First-principles data

Crystal  Symmetry  Case  Theory  Atomic volume [Å3/atom]  observed
SrGa2Sb2  P63/mmc  -  r2SCAN+rVV10  29.1  -
AlGe5Bi2  Pm  -  r2SCAN+rVV10  25.5  -
PtSc2S4  P-1  -  r2SCAN+rVV10  20.4  -
Pt2CrTiO6  C2/m  -  r2SCAN+U  10.8  -
CoGaAl  Cc  -  r²SCAN  12.7  -
breyite (calcium metasilicate)  -  -  r²SCAN  12.5  volume = 12.18 Å³/atom (diffraction)
Mn2Co2Al4B  P4/mmm  -  r²SCAN  12.2  -
HfCoSn  P-62m  -  r²SCAN  17.2  -
Be2InSi2N5  Pc  -  r²SCAN  9.3  -
Ir3Pt2P2  I41/amd  -  r2SCAN+rVV10  14.5  -
FeCoAl3  P4mm  -  r²SCAN  12.3  -
Sm2SiO5  C2/c  -  r²SCAN  14.1  -
Li3Sc5W12Si16  P1  -  PBEsol  15.1  -
Y2Te2S  Pnma  -  r2SCAN+rVV10  27.1  -
Mg2TaN3  C2/m  -  B3LYP  10.6  -
Li8AsCl5  P-6m2  -  r2SCAN+rVV10  18.8  -
Sc2Pd5Bi3  R-3m  -  r2SCAN+rVV10  19.4  -
Pt2Si3  P63/mmc  non-spin-polarized  r²SCAN  15.9  -
BaAlSn3  Cm  -  r²SCAN  31.1  -
Fe2Co  P4/mmm  -  r²SCAN  11.5  -
NbC8  P6/mmm  -  r²SCAN  9.4  -
GeNbSbO5  P1  -  r2SCAN+rVV10  13.1  -
Al5Sb4P  P21  -  r2SCAN+rVV10  27.1  -
ordered Sr0.6Ca0.4O  P4/nmm  -  r²SCAN  15.9  -
Sc2Sn2O5  P21/c  -  r2SCAN+rVV10  14.8  -
YFeScCrN4  P21/m  -  r²SCAN  10.9  -
Sc2SbTe3  P21/m  -  r2SCAN+rVV10  29.8  -
Mn3SiSe5  Pmn21  -  r2SCAN+rVV10  21.9  -
nitratine (NaNO3)  R-3c  -  r²SCAN  12.2  volume = 12.50 Å³/atom (diffraction)
ScTi2C2N  P3m1  -  r²SCAN  10.6  -
Ca2WAl  P63/m  -  r²SCAN  24.5  -
LiMnVF7  Cc  -  r2SCAN+U  14.1  -